Simulation summary

When Cd6S2SeTe3 in P3m1 is calculated with Stillinger-Weber (force field), the atomic volume is 30 Å3/atom.

We ran rev-vdW-DF2 on Al5GaN5Sb in P3m1 and found that its atomic volume is 13 Å3/atom.

When K6ZnCdH10 in I-42m (+1% biaxial strain in the (001) plane) is calculated with DFT (r2SCAN), the atomic volume is 18 Å3/atom.

We ran DFT (PBEsol) on Ge4SSc8 in R-3m (under an applied pressure of 5 GPa) and found that its atomic volume is 20 Å3/atom.

When Hf4MgNi6Ti in Imm2 (-1% equibiaxial strain in (001)) is calculated with CHGNet 0.3.0 (machine-learned potential), the atomic volume is 15 Å3/atom.

We ran PET-OMAD-S (machine-learned potential) on In2O3 in C2/m (at 4 GPa) and found that its atomic volume is 12 Å3/atom. In experiments on In2O3 (R-3c) at ambient pressure, the volume is 12.61 Å³/atom (diffraction).

We ran WC on LiTaTe2 in P6_3/mmc and found that its atomic volume is 22 Å3/atom.

When Au9Ga2Zn in P4/mmm is calculated with PET-OMat-S (machine-learned potential), the atomic volume is 18 Å3/atom.

When C6H12N3OP in R3m (under an applied pressure of 4 GPa) is calculated with r²SCAN+D3(BJ), the atomic volume is 7 Å3/atom. In the lab, C6H12N3OP (R3m) at ambient pressure shows a volume of 7.89 Å³/atom (diffraction).

When HfGe in P63/mmc is calculated with optB88-vdW, the atomic volume is 21 Å3/atom.

When AlCsTe2 in Immm (under an applied pressure of 4 GPa) is calculated with DFT (PBEsol), the atomic volume is 33 Å3/atom.

When Mg2NbSb3 in Cmcm is calculated with DFT (PBEsol), the atomic volume is 24 Å3/atom.

When CaH2 in Fm-3m (+0.5% equibiaxial strain in (001)) is calculated with DFT (r2SCAN), the atomic volume is 13 Å3/atom. In experiments on unstrained CaH2 (Pnma), the volume is 12.25 Å³/atom (150 K, diffraction).

We ran hybrid DFT (HSE06) on Mo4WAl in C2/m (-1% biaxial strain in the (001) plane) and found that its atomic volume is 15 Å3/atom.

When Cd2SnHg3Te6 in Cm (at 4 GPa) is calculated with DFT (r2SCAN), the atomic volume is 27 Å3/atom.

When O3PbZr in Amm2 is calculated with vdW-DF, the atomic volume is 15 Å3/atom. In the lab, O3PbZr (Amm2) shows a volume of 14.36 Å³/atom (diffraction).

We ran hybrid DFT (HSE06) on Pb3Cd2Se5 in R-3m and found that its atomic volume is 27 Å3/atom.

When C2Ge2TaTi3 in Pmm2 is calculated with DFT (r2SCAN), the atomic volume is 14 Å3/atom.

When LuO4W in Cmmm is calculated with r²SCAN-L, the atomic volume is 13 Å3/atom.

We ran WC on LuSiO in R-3m and found that its atomic volume is 16 Å3/atom.

We ran WC on tetragonal perovskite O3SnTi and found that its atomic volume is 13 Å3/atom.

When As4CSi2 in Aea2 is calculated with DFT (PBEsol), the atomic volume is 23 Å3/atom.

When CaFe4Ge4La in P4/mmm is calculated with hybrid DFT (HSE06), the atomic volume is 19 Å3/atom.

When Fe2NiPZn in P4/mmm is calculated with PET-OMat-S (machine-learned potential) (remark: not the ground state), the atomic volume is 14 Å3/atom.

When MnAl2TiO6 in R3 (+1% biaxial strain in the (0001) plane) is calculated with DFT (PBEsol) (remark: not the ground state), the atomic volume is 10 Å3/atom.

We ran WC on AgAuZnSiTe4 in I-4 and found that its atomic volume is 29 Å3/atom.

When ordered HfGe0.5Si0.5O4 in P-4m2 (+1% equibiaxial strain in (001)) is calculated with DFT (PBEsol), the atomic volume is 12 Å3/atom.

When Co2La2Mg in Cmmm (spin polarization neglected) is calculated with DFT (PBEsol), the atomic volume is 22 Å3/atom.

When Au2Pd6Re in C2/m is calculated with DFT (PBEsol), the atomic volume is 15 Å3/atom.

We ran HISS on Mg4PdZn2 in R-3m and found that its atomic volume is 19 Å3/atom.

We ran DFT (PBEsol) on AsBa2Cd2F2Sb in P4mm and found that its atomic volume is 24 Å3/atom.

We ran rigid-ion Morse (force field) on inverse spinel Mg2O4Ti in Imma (+3% equibiaxial strain in (001)) and found that its atomic volume is 11 Å3/atom.